orthorhombic tridymite (silica) (space group No. 20) was studied in Tersoff (force field), where its average volume per atom equals 16 Å3/atom. In experiments on SiO2 (C2221), the volume is 15.08 Å³/atom (diffraction).

Within DFT-PBEsol, orthorhombic ordered W₀.₅Mo₀.₅ (space group No. 74) is found to have an average volume per atom of 15 Å3/atom.

cubic lithium hydride (LiH) (space group No. 225) was studied in DFT-PBE, where its average volume per atom equals 8 Å3/atom. In experiments on it, the volume is 8.16 Å³/atom (diffraction).

orthorhombic Zr₃Ru₂WSi₃ (space group No. 38) was studied in DFT-PBE, where its average volume per atom equals 16 Å3/atom.

monoclinic Mg₃Sn₂PbS₃Se₃ (space group No. 8) was studied in PET-OMat-S (machine-learned potential), where its average volume per atom equals 23 Å3/atom.

Within DFT-PBEsol, tetragonal TaWMo (space group No. 107) is found to have an average volume per atom of 16 Å3/atom.

Within DFT-PBEsol, MnP-type MoAs (space group Pnma) is found to have an average volume per atom of 16 Å3/atom.

Within DFT-PBEsol, tetragonal Al₃PAs₂ (space group No. 119) is found to have an average volume per atom of 22 Å3/atom.

monoclinic Al₃GaSb₂Bi₂ (space group No. 5) was studied in DFT-PBE, where its average volume per atom equals 32 Å3/atom.

rhombohedral Li₃SbSe₃ (space group No. 148) was studied in PET-OMat-S (machine-learned potential), where its average volume per atom equals 23 Å3/atom.

Within r²SCAN+rVV10, rhombohedral GeBi₂Te₄ (space group No. 166) is found to have an average volume per atom of 33 Å3/atom. Experiment gives it a volume of 29.61 Å³/atom (diffraction).

Within DFT-PBE, rhombohedral Nb₂CO (space group No. 166) is found to have an average volume per atom of 12 Å3/atom.